Simulation summary

Calculations on HfTi3VN5 [R3m] with PBE yield a density of 7.466 g/cm³, a mean distance to the nearest neighbour of 2.132 Å, a lattice constant a of 3.040 Å, a lattice constant c of 36.94 Å and a mean distance from the V site to its 6 nearest neighbours of 2.103 Å.

With optB86b-vdW, we obtain for AlBP2 [P-3m1] a density of states within about 0.2 eV of the Fermi level of 0.294 states/eV per atom.

Calculations on NaMgP [P6_3mc] (+2.25% biaxial strain in the (0001) plane, other dimensions held) with LDA yield a lowest optical phonon at the zone centre (negative if imaginary) of 63.82 cm⁻¹.

Calculations on Mg4GeSiO8 [P3m1] with r²SCAN yield a calculated band gap of 4.75 eV.

With PBEsol, we obtain for gallium(III) oxide [Pbcn] (+1.2% biaxial strain in the (001) plane) an electron effective mass of 0.20 m_e. In experiments on Ga2O3 (β, C2/m), the electron mass is 0.28 m_e (isotropic average, n-type, optical Hall effect).

Calculations on B2 NiAl [Pm-3m] with EAM (force field) yield a longitudinal speed of sound in a polycrystal of 4.971 km/s, a transverse speed of sound in a polycrystal of 2.133 km/s and an elastic Debye temperature of 302.7 K.

Calculations on InGaAl2Sb4 [P1] (Cm order with 54% unlike pairs) with PBEsol yield a volume of 30.4 Å³/atom.

With PET-OMAD-S (machine-learned potential), we obtain for GaInO3 [C2/m] (at 6 GPa) a volume of 11.1 Å³/atom. As measured, GaInO3 (P63/mmc) at ambient pressure has a volume of 11.42 Å³/atom (diffraction).

With PBEsol, we obtain for HfTiV2O8 [C222] a volume of 11.6 Å³/atom.

With PBE+D3(BJ), we obtain for ordered W0.75Mo0.25Se2 [Imm2] (-1.5% biaxial strain in the (010) plane) a lattice constant a of 3.231 Å, a lattice constant b of 25.70 Å, a lattice constant c of 5.597 Å, a density of 9.142 g/cm³, a mean distance to the nearest neighbour of 2.525 Å and a shortest distance from Mo to its first shell of neighbours of 2.521 Å.

Calculations on La4Y2O9 [C2/m] (+0.8% biaxial strain in the (001) plane) with LDA yield a volume of 15.0 Å³/atom.

With SevenNet-l3i5+D3(BJ) (machine-learned potential), we obtain for EuH2 [Pnma] a volume of 12.9 Å³/atom. Experiment gives it a volume of 14.20 Å³/atom (diffraction).

Calculations on NiHgGe4 [P4/mmm] (at 6 GPa) with PBEsol yield a volume of 18.2 Å³/atom.

With r²SCAN, we obtain for Sc2PCl [Fmmm] (at 6 GPa) a lattice constant a of 6.889 Å, a lattice constant b of 7.435 Å, a lattice constant c of 11.65 Å, a density of 3.480 g/cm³, a mean distance to the nearest neighbour of 2.569 Å and a shortest distance from Cl to its first shell of neighbours of 2.511 Å.

Calculations on a two-dimensional (2D) nanosheet of ordered AlTe0.5Se0.5 with r²SCAN yield a mean in-plane Young's modulus of the sheet of 68.17 N/m.

Calculations on Li2HfWO6 [R3] with r²SCAN yield a calculated band gap of 3.31 eV.

Calculations on silicon dioxide [Ima2] (+1% biaxial strain in the (001) plane) with PBEsol yield a longest distance from O to its first shell of neighbours of 1.628 Å and a strain normal to the (001) plane of 0.301 %.

Calculations on Pb2AlNbO6 [P4/mmm] (+2% biaxial strain in the (001) plane) with HSE06@PBE yield a calculated band gap of 2.36 eV.

Calculations on Y2ScAlO6 [P-6m2] with SevenNet-0 (machine-learned potential) yield an elastic constant C44 of 89.51 GPa, a Poisson's ratio (Hill average) of 0.318, a longitudinal speed of sound in a polycrystal of 7.486 km/s, a transverse speed of sound in a polycrystal of 3.866 km/s and an elastic Debye temperature of 548.0 K.

With PBEsol, we obtain for BaMgF2Br2 [Cm] (on the lattice of BaMgF2Cl2) a calculated smallest direct gap of 4.007 eV.

With optB88-vdW, we obtain for TiSnSe4 [P2/m] (-2% biaxial strain in the (100) plane) a density of states within about 0.2 eV of the Fermi level of 0.282 states/eV per atom.

Calculations on GaSc2In2N5 [R3m] with PET-OMAD-S+D3(BJ) (machine-learned potential) yield a volume of 11.1 Å³/atom.

With PET-OMat-S+D3(BJ) (machine-learned potential), we obtain for W3MoS4Se4 [P3m1] (-3% biaxial strain in the (0001) plane) an energy relative to the unstrained cell of 27.29 meV/atom and a mean in-plane stress, positive in tension of -8.185 GPa.

With PBE+D3(BJ), we obtain for GaB5N4P2 [Amm2] a density of 2.787 g/cm³, a mean distance to the nearest neighbour of 1.561 Å, a lattice constant a of 6.728 Å, a lattice constant b of 2.825 Å, a lattice constant c of 15.15 Å and a mean distance from the Ga site to its 3 nearest neighbours of 1.759 Å.

With HSE06@PBE, we obtain for GaAlAs2 [P3m1] (+4.5% biaxial strain in the (0001) plane) a calculated band gap of 0.66 eV.

With PBEsol, we obtain for TiNbCrN3 [P-3m1] (P-3m1 order with 0% unlike pairs) a formation energy of -1.23 eV/atom.

Calculations on wurtzite magnesium telluride [P6_3mc] (-1.5% biaxial strain in the (10-10) plane) with HSE06@PBE yield a calculated smallest direct gap of 3.148 eV. In the lab, unstrained MgTe (β, wurtzite, P63mc) shows a band gap of 3.49 eV (direct).

With r²SCAN, we obtain for ordered In0.5Al0.5N [Pna2_1] (-1% uniaxial strain along [010]) a lattice constant a of 5.735 Å, a lattice constant b of 6.580 Å, a lattice constant c of 5.373 Å, a density of 5.563 g/cm³, a mean distance to the nearest neighbour of 1.950 Å and a shortest distance from N to its first shell of neighbours of 1.877 Å.

With PBEsol, we obtain for Li6CSe [P-6m2] (at 3 GPa) (remark: doubtful) a volume of 12.1 Å³/atom.

With revPBE, we obtain for MnCoS [P-43m] (remark: doubtful: it includes the strain energy of another functional's geometry) an energy relative to the F-43m order of 128.3 meV/atom.

Calculations on ordered Ga2S1.5Te1.5 [Immm] (at 2 GPa) with PBE+D3(BJ) yield a density of states within about 0.2 eV of the Fermi level of 0.368 states/eV per atom.

With PBEsol, we obtain for W3Mo [C2/m] (R-3m order) a density of 17.23 g/cm³ and a mean distance to the nearest neighbour of 2.725 Å.